First-principles data

Formula, Symmetry, System, Method, Result, experiment
HfV2C2, Immm, on the lattice of TiV2C2, WC, density of states within about 0.2 eV of the Fermi level 0.366 states/eV per atom, -
HgSnBi, I4mm, -, HSE06, computed band gap 0.00 eV, -
Mg2Cd2ZnSe5, Imm2, -, r2SCAN, volume 26.5 Å³/atom, -
SrCdCu4O6, Pmm2, -, r2SCAN, density 6.041 g/cm³; mean distance to the nearest neighbour 1.974 Å; lattice constant a 3.968 Å; lattice constant b 10.80 Å; lattice constant c 3.531 Å; mean distance from the Sr site to its 6 nearest neighbours 2.606 Å, -
NpCl3, P63/m, +0.5% uniaxial strain along [0001], HSE06, onset of strong absorption (10 per μm) 3.292 eV; reflectance at 589 nm 15.52 %; refractive index at 589 nm 2.300; extinction coefficient at 589 nm 0.000; refractive index at 193 nm 2.281; extinction coefficient at 193 nm 0.320, -
Na2TeF6, P-31c, -, PET-MAD-S 1.6+D3(BJ) (machine-learned potential), shear modulus (Hill average) 15.62 GPa; Young's modulus (Hill average) 40.55 GPa; highest zone-centre vibration of the computed cell 538.6 cm⁻¹; energy relative to the P312 order -3.045 meV/atom; Poisson's ratio (Hill average) 0.298; longitudinal speed of sound in a polycrystal 3.864 km/s, -
Mg2Y6N, Fm-3m, -, r2SCAN, formation energy -0.46 eV/atom, -
Al3Sb2As, Cmcm, -2.4% uniaxial strain along [001], mBEEF, density of states within about 0.4 eV of the Fermi level 0.277 states/eV per atom, -
SnSi3O8, C2, -, MACE-MPA-0+D3(BJ) (machine-learned potential), shear modulus (Hill average) 23.93 GPa; Young's modulus (Hill average) 44.93 GPa; Poisson's ratio (Hill average) -0.061; longitudinal speed of sound in a polycrystal 3.867 km/s; transverse speed of sound in a polycrystal 2.812 km/s; elastic Debye temperature 365.4 K, -
Mg4Pt2PdZn, R-3m, -, HSE06, formation energy -0.75 eV/atom, -
C16H8N2, P-1, -, r²SCAN+D3(BJ), volume 10.1 Å³/atom, "volume = 10.38 Å³/atom (103 K, diffraction)"
XeC2O4F2, C2/m, -, rMS-RPBEl, electron effective mass 2.66 m_e, -